{"compound": "GaS", "space_group": "R-3m", "system": "-3% uniaxial strain along [1-100]", "method": "PBE+D3(BJ)", "remark": "doubtful", "average nearest-neighbor distance [Å]": 2.336, "distance from sulfur to the closest atom in its first coordination shell [Å]": 2.336}
{"compound": "cubic perovskite PbMoO3", "system": "at 2 gigapascals", "method": "PET-OMAD-S (machine-learned potential)", "lowest zone-center optical phonon frequency (negative if imaginary) [cm⁻¹]": 41.06}
{"compound": "ordered CdS0.5Se0.5", "space_group": "P3m1, #156", "system": "P3m1-ordered, unlike-pair fraction 38%", "method": "Stillinger-Weber (force field)", "atomic volume [Å³ per atom]": 26}
{"compound": "Zn3WN4", "space_group": "Pmn21", "system": "-1.2% biaxial strain in the (100) plane", "method": "PBEsol", "calculated minimum direct band gap [eV]": 2.804}
{"compound": "SrV2P4O14", "space_group": "P-1, #2", "system": "uniaxial strain ε = -1.5% along [010]", "method": "PBEsol", "maximum first-shell bond length around vanadium [Å]": 2.092, "mean transverse strain ε_trans [%]": 0.895}
{"compound": "YSc2In2N5", "space_group": "Imm2, #44", "system": "+1.6% equibiaxial strain in (001)", "method": "PBEsol", "atomic volume [Å³ per atom]": 13}
{"compound": "3R-LaCuO2", "method": "r2SCAN", "atomic volume [Å³ per atom]": 18, "experiment": "volume 18.10 Å³/atom (diffraction)"}
{"compound": "InAlN2", "space_group": "R3m", "system": "at 3 GPa", "method": "PET-OMat-S (machine-learned potential)", "atomic volume [Å³ per atom]": 13}
{"compound": "CdSnSi2O7", "space_group": "C2, #5", "method": "PBE0@PBE", "calculated bandgap [eV]": 5.1}
{"compound": "V3S4", "space_group": "P63/m, #176", "system": "uniaxial strain ε = +0.8% along [11-20]", "method": "r2SCAN", "density of states N(E) averaged over approximately E_F ± 0.4 eV [states/eV per atom]": 0.504, "energy difference ΔE with respect to the unstrained lattice [meV atom⁻¹]": 0.364, "σ (uniaxial, tension positive) [GPa]": 0.871}
{"compound": "WV3Se4Te4", "space_group": "P3m1", "method": "rVV10", "ΔE_f [eV/atom]": -0.4}
{"compound": "Pd2NiAg", "space_group": "F-43m", "system": "at 10 GPa", "method": "EAM (force field)", "atomic volume [Å³ per atom]": 14}
{"compound": "TiNbC2", "space_group": "R-3m", "method": "PBE", "atomic volume [Å³ per atom]": 11}
{"compound": "stishovite (SiO2)", "space_group": "P42/mnm", "system": "+2.4% shear strain between [001] and [100]", "method": "PBE", "energy difference ΔE with respect to the unstrained lattice [meV atom⁻¹]": 3.315, "shear component of the stress tensor [GPa]": 5.490}
{"compound": "Hf4PtS2Se8", "space_group": "P3m1", "method": "optB86b-vdW", "calculated minimum direct band gap [eV]": 0.927}
{"compound": "NaLiAu2Ge2", "space_group": "Imm2, #44", "system": "+2.4% (100) biaxial strain, out-of-plane dimension fixed", "method": "PET-OMat-S (machine-learned potential)", "energy difference ΔE with respect to the unstrained lattice [meV atom⁻¹]": 7.391, "average in-plane normal stress (+ tensile, − compressive) [GPa]": 2.307}
{"compound": "CoNiSn2", "space_group": "Pmma, #51", "method": "PBEsol", "atomic volume [Å³ per atom]": 17}
{"compound": "MoSe2", "system": "2D sheet, uniaxial strain of +1% parallel to the shortest primitive vector, no Poisson relaxation", "method": "PBEsol", "lowest zone-center optical phonon frequency (negative if imaginary) [cm⁻¹]": 167.1}
{"compound": "ordered GaP0.25As0.75", "space_group": "Amm2, #38", "system": "-3% equibiaxial strain in (001)", "method": "PET-OMat-S (machine-learned potential)", "energy difference ΔE with respect to the unstrained lattice [meV atom⁻¹]": 14.65, "average in-plane normal stress (+ tensile, − compressive) [GPa]": -3.540}
{"compound": "AsVSe4", "space_group": "P-6m2, #187", "method": "r2SCAN+rVV10", "remark": "doubtful: it includes the strain energy of another functional's geometry", "ΔE_f [eV/atom]": -0.3}
{"compound": "Zr4V4W3Re", "space_group": "C2/m, #12", "system": "uniaxial strain ε = -1% along [100]", "method": "PBE", "maximum first-shell bond length around rhenium [Å]": 2.636, "mean transverse strain ε_trans [%]": 0.380}
{"compound": "WMoO6", "space_group": "Cmm2", "system": "started as Cmm2 (form 1)", "method": "PBE", "ΔE_f [eV/atom]": -2.1}
{"compound": "Pb2HfTiO6", "space_group": "Imm2", "method": "PBEsol", "remark": "doubtful", "minimum Pb–neighbor distance d_min [Å]": 2.405}
{"compound": "BaCdF2Cl2", "space_group": "R-3m, #166", "method": "PET-MAD-S 1.6+D3(BJ) (machine-learned potential)", "lowest zone-center optical phonon frequency (negative if imaginary) [cm⁻¹]": -134.9}
{"compound": "LiBr", "space_group": "Pm-3m, #221", "method": "TPSS", "remark": "doubtful: it includes the strain energy of another functional's geometry", "total energy with respect to the NaCl-type structure [meV atom⁻¹]": 274.5}
{"compound": "FePd", "space_group": "P63/mmc, #194", "system": "+2% equibiaxial strain in (0001)", "method": "LDA", "net magnetization [Bohr magnetons per atom]": 1.6, "experiment": "unstrained FePd (alloy, Fm-3m): saturation moment per atom 1.685 μB (magnetic induction)"}
{"compound": "α-GaN", "system": "at 8 gigapascals", "method": "PET-MAD-S 1.6 (machine-learned potential)", "atomic volume [Å³ per atom]": 11, "experiment": "GaN (P63mc) at ambient pressure: volume 11.52 Å³/atom (diffraction)"}
{"compound": "ordered ZnSe0.5Te0.5", "space_group": "P-4m2, #115", "system": "uniaxial strain ε = +1% along [110]", "method": "PET-MAD-S 1.6+D3(BJ) (machine-learned potential)", "energy difference ΔE with respect to the unstrained lattice [meV atom⁻¹]": 0.319, "σ (uniaxial, tension positive) [GPa]": 0.445}
{"compound": "MgGdPtIn3", "space_group": "Pmma, #51", "method": "PBE+U", "cell parameter a [Å]": 8.439, "lattice constant b [Å]": 4.331, "c-axis length [Å]": 7.478}
{"compound": "SnSi3O8", "space_group": "P3", "method": "HSE06@PBE", "calculated bandgap [eV]": 5.3}
{"compound": "Pb2TiMoO6", "space_group": "Fm-3m, #225", "method": "PBE", "density of states N(E) averaged over approximately E_F ± 0.2 eV [states/eV per atom]": 0.391}
{"compound": "ordered Sn0.125Si0.875", "space_group": "P-43m, #215", "system": "uniaxial strain ε = +1.5% along [110]", "method": "LDA", "lowest zone-center optical phonon frequency (negative if imaginary) [cm⁻¹]": 98.34}